Computed values

At the PBEsol level, Ge1 Si1 [I-4m2] shows a density of states within about 0.2 eV of the Fermi level of 0.373 states/eV per atom and a mean Fermi velocity of 12.96 10⁵ m/s.
According to PET-OMat-S (machine-learned potential), B2 C1 Ge1 Mg1 [Pmn2_1] has a formation energy of 0.31 eV per atom.
At the PBE level, Cu3ZnF8 [Cmmm] (remark: doubtful: it includes the strain energy of another functional's geometry) shows a formation energy of -1.69 eV per atom.
According to optB88-vdW, HgS (mercury sulfide) [P3_121] (pressurized to 1 GPa) has a density of states within about 0.2 eV of the Fermi level of 0.401 states/eV per atom.
According to PBE, Ge1 Pt2 Si1 [Pmc2_1] (biaxial ε∥ = -1%, (001) plane) (remark: doubtful: the k-mesh, or the interpolation on it, may be too coarse) has a density of states within about 0.2 eV of the Fermi level of 0.242 states/eV per atom.
At the HSE06@PBE level, Al1 Ga5 P6 [Cm] (biaxial ε∥ = -1%, (100) plane) shows a calculated smallest direct gap of 2.423 eV.
According to WC, TiNi (nitinol) [P4/nmm] (pressurized to 7.5 GPa) has a density of states within about 0.2 eV of the Fermi level of 1.119 states/eV per atom, a mean Fermi velocity of 2.368 10⁵ m/s and an enthalpy relative to the P-6m2 structure of -226.5 meV/atom.
According to PBE, Al2 Ni1 Ru1 [P4mm] (uniaxial strain ε = +1% along [001]) has a density of states within about 0.4 eV of the Fermi level of 0.474 states/eV per atom, an energy relative to the unstrained cell of 0.950 meV/atom and a uniaxial stress, positive in tension of 2.359 GPa.
At the PBEsol level, SrMgFeH6 [F-43m] shows a density of 3.515 g/cm³, a mean distance to the nearest neighbour of 1.775 Å, a lattice constant a of 6.900 Å and a mean distance from the Sr site to its 12 nearest neighbours of 2.443 Å.
According to r2SCAN, cubic barium metaplumbate [Pm-3m] has a shear modulus (Hill average) of 70.86 GPa, a Young's modulus (Hill average) of 177.7 GPa, an elastic constant C11 of 234.2 GPa, an elastic constant C12 of 63.17 GPa, an elastic constant C44 of 62.48 GPa and a Poisson's ratio (Hill average) of 0.254.
At the HSE06@PBE level, Na1 Nb1 Se2 [P6_3/mmc] shows a calculated smallest direct gap of 1.596 eV.
According to r2SCAN, Ge1 O6 Ru2 Sr1 [P4/mmm] (pressurized to 2 GPa) has a spin polarisation near the Fermi level of -60.85 %.
At the r2SCAN level, CdGeAs2 (cadmium germanium arsenide) [Aem2] (biaxial ε∥ = +0.8%, (100) plane) shows a longest distance from Cd to its first shell of neighbours of 2.694 Å and a strain normal to the (100) plane of -0.570 %.
At the PET-OMat-S (machine-learned potential) level, Co2 Hg9 K1 [P6/mmm] shows a shear modulus (Hill average) of 10.99 GPa, a Young's modulus (Hill average) of 29.56 GPa, an elastic constant C11 of 50.73 GPa, an elastic constant C12 of 35.66 GPa, an elastic constant C13 of 19.57 GPa and an elastic constant C33 of 41.58 GPa.
According to r2SCAN, O8 Pb1 Si1 Zr2 [I-4] (remark: doubtful: it includes the strain energy of another functional's geometry) has a formation energy of -2.85 eV per atom.
At the SevenNet-0 (machine-learned potential) level, Au1 Cu1 K2 O4 [Amm2] shows a shear modulus (Hill average) of 15.84 GPa, a Young's modulus (Hill average) of 41.84 GPa, a Poisson's ratio (Hill average) of 0.321, a longitudinal speed of sound in a polycrystal of 3.728 km/s, a transverse speed of sound in a polycrystal of 1.915 km/s and an elastic Debye temperature of 237.8 K.
According to r²SCAN+rVV10, C5 Hf1 Nb4 [R-3m] (biaxial ε∥ = +2.4%, (0001) plane) has an energy relative to the unstrained cell of 23.83 meV/atom and a mean in-plane stress, positive in tension of 13.87 GPa.
According to PBEsol, wurtzite gallium nitride [P6_3mc] (+2% biaxial strain parallel to (0001), zero out-of-plane strain) has a mean distance to the nearest neighbour of 1.968 Å, a shortest distance from Ga to its first shell of neighbours of 1.968 Å and a longest distance from Ga to its first shell of neighbours of 1.975 Å.
According to PBEsol, NiAs-type chromium monotelluride (ferromagnetic) has a magnetic moment of 1.80 μB per atom. As measured, CrTe (P63/mmc) has a saturation moment per atom of 1.25 μB (0 K).
According to rev-vdW-DF2, a nanosheet of Mn1 S3 Si1 (lattice parameters set to ZnSiS3 values) has a mean distance to the nearest neighbour of 2.361 Å, a height between the outermost atoms of 5.482 Å and a mean distance from the Mn site to its 3 nearest neighbours of 2.331 Å.
At the PET-OMat-S (machine-learned potential) level, TiAgGa2 [P4/mmm] shows a bulk modulus of 103 GPa.
According to PBE, NiAl4 [R-3m] has a density of states within about 0.2 eV of the Fermi level of 0.386 states/eV per atom.
According to CHGNet 0.3.0 (machine-learned potential), BaZnOS [Cmcm] (+3.6% biaxial strain in the (100) plane) has a volume of 21.1 Å³ per atom. Experimentally, unstrained BaZnOS (Cmcm) has a volume of 19.47 Å³/atom (240 K, diffraction).
According to MACE-MPA-0 (machine-learned potential), Li2 Nb1 O6 Ta1 [P4/mmm] (remark: without LO-TO splitting) has a highest zone-center phonon of 895 cm⁻¹.